Calculated properties

[DFT-r2SCAN] triclinic Ba₂Sr₃O₅ (P-1, no. 2): net magnetic moment μ = 0.00 μB/atom
[derived from G0W0@HSE06] triclinic Zr₆NS₅O₂₁F₁₅ (P1, no. 1), start: HSE06: band gap increase from HSE06 to G0W0 = 2.34 eV
[DFT-r2SCAN] La3ScGe3 (Pbam) (remark: the magnetic order is undecided): net magnetic moment μ = 0.10 μB/atom
[r2SCAN+rVV10] monoclinic V₂MoO₈ (C2/m, no. 12): density = 3.97 g cm⁻³, energy above the lowest-energy combination of other phases = 73 meV per atom, atomisation energy per atom = 5.80 eV/atom
[DFT-HSE06] rock-salt LaP (Fm-3m): computed direct gap Eg^dir = 0.50 eV, density = 5.09 g cm⁻³; vs measured: density 5.22 g/cm³
[r2SCAN+U] CoGaNbO6 (Pc) (remark: the magnetic order is undecided): maximum atomic magnetic moment μ_max = 0.48 Bohr magnetons, μ_0M_s = 0.13 T, abs(P(EF)) = 100 %, energetic preference for ferromagnetism over the lowest-lying alternative ordering = 0.0 meV per magnetic atom
[DFT-r2SCAN] triclinic Sr₅GeAs₂ (P-1, no. 2): density = 4.08 g cm⁻³, energy above the lowest-energy combination of other phases = 8 meV per atom, atomisation energy per atom = 3.40 eV/atom
[r2SCAN+rVV10] CrBi3As (P21): net magnetic moment μ = 0.00 μB/atom
[r2SCAN+rVV10] monoclinic Bi₃SbTe₆ (P2₁/m, no. 11): bulk modulus B = 26 GPa
[DFT-r2SCAN] WFe₂ Laves phase(11-23) surface: specific surface energy = 3.02 J m-2
[DFT-r2SCAN] cubic Fe₂Al₂Si₃ (Im-3m, no. 229): enthalpy of formation = 0.04 eV/atom
[DFT-r2SCAN] SrY2ZnO5 (Pnma): enthalpy of formation = -2.98 eV/atom
[DFT-r2SCAN] tetragonal Sc₄Si (P-42₁c, no. 114): maximum atomic magnetic moment μ_max = 0.25 Bohr magnetons, μ_0M_s = 0.21 T, abs(P(EF)) = 71 %, energetic preference for ferromagnetism over the lowest-lying alternative ordering = 9 meV per magnetic atom
[a learned potential, on a structure that the potential relaxed and DFT didn't] orthorhombic Na₂NiP (Cmcm, no. 63): equilibrium volume V0 from ML force field relaxation only (no DFT relaxation) = 18.92 Å³/atom, E_f (MLIP energy and geometry, not DFT-relaxed) = -0.348 eV/atom, MLIP energy above competing phases (MLIP-relaxed structure, no DFT relaxation) = 102 meV per atom
[r2SCAN+U+rVV10] rhombohedral YCu₃ScTc₃O₁₂ (R-3, no. 148): maximum atomic magnetic moment μ_max = 1.58 Bohr magnetons, μ_0M_s = 0.33 T, energetic preference for ferromagnetism over the lowest-lying alternative ordering = -118.1 meV per magnetic atom
[DFT-r2SCAN] Ba3Mn4Hg2As4 (C2/m): maximum atomic magnetic moment μ_max = 3.92 Bohr magnetons, μ_0M_s = 0.00 T, abs(P(EF)) = 0.00 %, energetic preference for ferromagnetism over the lowest-lying alternative ordering = -375 meV per magnetic atom
[DFT-r2SCAN] triclinic Al₂RuO₅ (P-1, no. 2): volume per atom = 10.2 Å³/atom
[DFT-r2SCAN] cubic Rh₂P (Fm-3m, no. 225): density = 9.42 g cm⁻³, energy above the lowest-energy combination of other phases = -214 meV per atom, atomisation energy per atom = 5.60 eV/atom, DOS at EF = 0.30 per eV per atom; vs measured: density 9.367 g/cm³ (x-ray)
[r2SCAN+U] rhombohedral K₂Cu₃Ni₂F₁₅(01-18) surface (R-3m, no. 166): specific surface energy = 0.60 J m-2
[DFT-HSE06] monoclinic BaP₃ (C2/m, no. 12): computed direct gap Eg^dir = 1.25 eV
[G0W0@HSE06] cubic Cd₃ZnTe₄ (P-43m, no. 215): minimum direct G0W0 band gap (HSE06 starting point) = 2.09 eV, Eg^dir − Eg (HSE06+G0W0) = 0.00 eV
[r2SCAN+U] orthorhombic CuRh₂O₄ (Pnma, no. 62): maximum atomic magnetic moment μ_max = 0.48 Bohr magnetons, μ_0M_s = 0.00 T, energetic preference for ferromagnetism over the lowest-lying alternative ordering = -10 meV per magnetic atom; vs measured: CuRh2O4 (I41/amd): ordered moment 0.56 μB (for Cu, reduced by quantum fluctuations, at 4 K, by neutron diffraction, on a powder)
[DFT-r2SCAN] CaSeO4 (Cmce): density = 3.67 g cm⁻³, energy above the lowest-energy combination of other phases = -112 meV per atom, atomisation energy per atom = 4.48 eV/atom; vs measured: CaSeO4 (tetragonal, I41/a): density 3.93 g/cm³
[DFT-r2SCAN] trigonal Cr₂Zn(10-12) surface (P-3m1, no. 164): work function φ = 3.78 eV